According to DFT-PBEsol, Ga2PN (Ima2) (C2 order) has a relative energy vs. P-4m2 ordering of 18.26 meV per atom.
According to rev-vdW-DF2, monoclinic ordered MoS0.25Se0.75Te (Pm) (-0.8% [010] uniaxial strain) has a strain energy E_s of 0.665 meV per atom and a σ (uniaxial, tension positive) of -1.156 GPa.
According to rVV10, tetragonal SrSnO2 (P4mm) has a density of 5.573 g/cc, an average nearest-neighbor distance ⟨d_NN⟩ of 2.304 angstrom, a unit cell dimension a of 4.207 angstrom, a unit-cell edge length c of 4.013 angstrom and an average distance from the Sr site to its 4 nearest neighbors of 2.483 angstrom.
At the HSE06@PBE level, InGaPAs (Pm) shows a computed band-gap energy of 1.0 eV.
According to PET-OMat-S (machine-learned potential), monoclinic Si3Ge8C (Pm) has a B_0 of 72 GPa.
At the DFT-PBEsol level, tetragonal Pb2FeNbO6 (P4/mmm) (+0.8% (001) biaxial strain) shows a density of states within about 0.2 eV of the Fermi energy of 0.338 states/eV per atom, an electron spin polarization in an energy window around E_F of -48.35 % and a largest single-site spin moment (m_max) of 2.981 μ_B. In experiments on unstrained PbFe0.5Nb0.5O3 (alloy, rhombohedral perovskite, R3), the ordered moment is 0.8 μB (polycrystal, for Fe, 77 K, neutron diffraction).
At the DFT-r2SCAN level, orthorhombic Pb2InVO6 (Pmm2) (remark: doubtful: it includes the strain energy of another functional's geometry) shows a ΔH_f of -1.9 eV per atom.
According to MACE-MPA-0 (machine-learned potential), monoclinic ordered TiNiGe0.5Si1.5 (Pm) (+1% [100] uniaxial strain) has a V/N of 14 Å3/atom.
According to DFT-PBEsol, orthorhombic zinc metasilicate (ZnSiO3) (Ibam) has a density of 3.320 g/cc, an average nearest-neighbor distance ⟨d_NN⟩ of 1.697 angstrom, a unit cell dimension a of 9.375 angstrom, a lattice parameter b of 10.95 angstrom, a unit-cell edge length c of 5.514 angstrom and a shortest distance between zinc and a neighbouring atom of 1.937 angstrom. Measurements on ZnSiO3 (amorphous) find a density of 3.86 g/cm³ (glass).
At the rev-vdW-DF2 level, orthorhombic ordered PbS0.5Se0.5 (Amm2) shows a m_e* of 0.14 m₀.
At the r2SCAN+rVV10 level, orthorhombic chromium monoboride (-2% [010] uniaxial strain) shows a density of states within about 0.2 eV of the Fermi energy of 0.605 states/eV per atom, a ⟨v_F⟩ of 3.625 10⁵ m/s, a strain energy E_s of 6.236 meV per atom and a σ (uniaxial, tension positive) of -12.39 GPa.
According to PET-MAD-S 1.6 (machine-learned potential), trigonal TaNbCN (P3m1) has a ΔH_f of -0.6 eV per atom.
According to PBE+D3, CdZn5S5Se (P3m1) (+2% biaxial strain in the (11-20) plane, other dimensions held) has a strain energy E_s of 9.136 meV per atom and an average in-plane stress (σ_xx + σ_yy)/2 (tensile > 0) of 3.345 GPa.
According to rVV10, NbZrS2Te2 (P-6m2) (remark: without LO-TO splitting) has a highest Γ-point phonon frequency of 350 cm^-1.
According to DFT (LDA), trigonal ScTaInC (P3m1) (ordered P3m1 structure with 33% unlike-atom pairs) (remark: doubtful: it includes the strain energy of another functional's geometry) has a relative energy vs. P-6m2 ordering of -2.966 meV per atom.
According to PW91, orthorhombic Al3P2As (Imm2) (remark: doubtful) has a m_e* of 0.33 m₀.
At the DFT-PBE level, rock-salt ScN (Fm-3m) shows a V/N of 11 Å3/atom. Experiment gives it a volume of 11.46 Å³/atom (diffraction).
At the DFT-PBE level, HfZr3Mo2N6 (P-3m1) shows a density of states within about 0.4 eV of the Fermi energy of 0.415 states/eV per atom.
At the SevenNet-l3i5 (machine-learned potential) level, trigonal lithium aluminum disulfide (LiAlS2) (P3m1) shows a Hill-averaged shear modulus G_H of 9.11 GPa, a Young's modulus E in the Hill approximation of 24.11 GPa, a stiffness matrix element C11 of 47.69 GPa, a stiffness matrix element C12 of 27.78 GPa, a stiffness matrix element C13 of 11.52 GPa and a stiffness matrix element C33 of 25.57 GPa.
According to rSCAN, hexagonal indium nitride (InN) (P-6m2) has an energy relative to wurtzite of 584.6 meV per atom.
At the MACE-MPA-0 (machine-learned potential) level, hexagonal TaNb5N6 (P-6m2) (+2.4% (0001) biaxial strain) shows a strain energy E_s of 22.84 meV per atom and an average in-plane stress (σ_xx + σ_yy)/2 (tensile > 0) of 13.85 GPa.
According to DFT-PBE, monoclinic ordered Hg0.5Zn0.5Ga2S4 (C2) (at a pressure of 6 GPa) has a V/N of 20 Å3/atom.
At the PBE+D3(BJ) level, trigonal VSn2S3Se3 (P3m1) (-2.4% [1-100] uniaxial strain) shows a V/N of 22 Å3/atom.
At the SevenNet-0+D3(BJ) (machine-learned potential) level, orthorhombic ordered InAs0.5Sb0.5 (Pmm2) shows a V/N of 32 Å3/atom.
At the DFT-PBEsol level, orthorhombic ordered TiSi0.5Sn0.5 (Pmmm) (lattice fixed to that of Ti2SiGe) (remark: doubtful) shows a ⟨v_F⟩ of 3.674 10⁵ m/s.
According to DFT-PBEsol, anhydrite II (calcium sulfate) (-1.6% (001) biaxial strain) has a unit cell dimension a of 6.882 angstrom, a lattice parameter b of 6.084 angstrom, a unit-cell edge length c of 7.039 angstrom, a density of 3.068 g/cc, an average nearest-neighbor distance ⟨d_NN⟩ of 1.628 angstrom and a shortest Ca nearest-neighbour distance of 2.355 angstrom. As measured, CaSO4 (Cmcm) has a = 6.97, b = 6.23, c = 6.98 Å (diffraction, on the paper's own axes). As measured, unstrained CaSO4 (anhydrite, Cmcm) has a density of 3 g/cm³ (from specific gravity).
At the PBE0@PBE level, cubic barium stannate (+1% [111] uniaxial strain, lateral dimensions fixed) shows a computed band-gap energy of 3.2 eV. In experiments on unstrained BaSnO3 (perovskite, Pm-3m), the band gap is 3.1 eV.
At the DFT-PBE level, In3Al2GaP3As3 (Cm) (-1% uniaxial strain along [001]) shows a computed direct gap E_g,dir of 0.766 eV.
According to DFT-PBEsol, SiGe (P3m1) has a unit cell dimension a of 3.932 angstrom, a unit-cell edge length c of 9.617 angstrom, a density of 3.897 g/cc, an average nearest-neighbor distance ⟨d_NN⟩ of 2.390 angstrom, a shortest Si nearest-neighbour distance of 2.354 angstrom and a distance from silicon to the furthest atom in its first coordination sphere of 2.407 angstrom.
At the DFT-PBEsol level, tetragonal ordered PbHf0.5Ti0.5O3 (P4/mmm) (at a pressure of 8 GPa) shows a V/N of 12 Å3/atom.
According to DFT-PBE, L12 PtNi3 (Pm-3m) (remark: doubtful) has a ⟨v_F⟩ of 2.274 10⁵ m/s.
At the DFT (LDA) level, hexagonal manganese selenide (MnSe) (P63/mmc) (remark: not the ground state) shows a V/N of 15 Å3/atom. Experiment gives MnSe (P63mc) a volume of 24.70 Å³/atom (diffraction).